Crystal	Symmetry	Case	Theory	Theoretical band gap [eV]	lab value
V$_4$Mo$_2$MnFe	Pmm2	-	r²SCAN+rVV10	0.00	-
bcc Fe	-	(110) surface, 11.8 Å thick film	r2SCAN meta-GGA	0.00	bulk Fe (Im-3m): band gap = 0 eV (a metal, no gap)
Y$_6$C$_3$BrCl$_5$	Cm	-	HSE06+D3	1.69	-
Li$_2$BeSi	Imm2	-	HSE06 hybrid DFT	0.76	-
NbFe$_2$In	Fm-3m	(110) surface, 6.4 Å thick film	HISS	0.00	-
GeC	P4$_2$/mnm	-	DFT-LDA	2.09	-
V$_2$Pd$_2$C	R-3m	(10-11) surface, 4.9 Å thick film	HSE12s	0.00	-
V$_4$MnAl	P4/mmm	(110) surface, 4.2 Å thick film	HSE06 hybrid DFT	0.00	-
NaO	P4$_2$/mnm	-	DD-r²SCANH	6.60	-
TiMnRhGe	F-43m	(110) surface, 8.4 Å thick film	PBEsol+DMFT	0.00	-
NbPd$_2$	-	thin (110)-oriented layer, ~9 Å thick, outermost Nb replaced by Ta	DFT (PBEsol)	0.00	-
orthorhombic CaPbO$_3$	-	(100) surface, 11.8 Å thick film	HSE06 hybrid DFT	1.72	-